[PBE+D3(BJ)] 4H-tin disulfide: calculated bandgap = 1.02 eV [experiment: band gap = 2.22 eV (4-layer polytype, optical absorption)]
[HSEsol] chalcopyrite CuInSe2 (I-42d): calculated bandgap = 0.52 eV [experiment: band gap = 1.04 eV (chalcopyrite)]
[r²SCAN] SnSi3 (P-4m2): calculated bandgap = 0.38 eV
[DFT-LDA] rhombohedral LaAlO3 (R-3c), +3% biaxial strain in the (0001) plane, other dimensions held: calculated bandgap = 3.96 eV [experiment: unstrained LaAlO3 (perovskite, R-3c): band gap = 5.6 eV]